compound & space group & case & lab value & method & remark & result \\
\hline
V₂CuSi & P4/mmm, #123 & keeping the V₂CuAl lattice & - & HISS & - & density of states within about 0.2 eV of the Fermi energy 0.246 states/eV per atom \\
Ti₂Nb₄C₃ & P3̄m1, #164 & - & - & DFT-LDA & - & formation enthalpy -0.58 eV/atom \\
WMoN & P4/nmm & on the lattice of VMoN & - & HSE06 hybrid DFT & - & min. optical phonon freq. at Γ (imag. as negative) 117.4 1/cm \\
MoNbAl₆ & Cmmm, #65 & - & - & r²SCAN-L & - & volume 15.2 A^3/atom \\
Pb2MnO3 & Immm & - & - & PET-OMat-S (machine-learned potential) & not the ground state & volume 16.5 A^3/atom \\
Mg₂Nb₂IBr₇ & Cm, #8 & - & - & HSE06+D3(BJ) & - & volume 25.1 A^3/atom \\
cubic CdO2 & Pa-3 & - & - & DFT (PBEsol) & without LO-TO splitting & highest optical phonon frequency at Γ 865 1/cm \\
trigonal BaSi₂ & - & - & BaSi2 (Pnma): longitudinal speed of sound 4.1 km/s (measured sound velocity), Debye temperature 260 K & DFT (PBEsol) & - & single-crystal elastic constant C33 81.11 GPa; single-crystal elastic constant C44 54.65 GPa; VRH Poisson's ratio 0.205; polycrystalline P-wave velocity 5.096 km s⁻¹; vt (polycrystal) 3.104 km s⁻¹; Debye temperature ΘD from the average sound velocity 351.7 K \\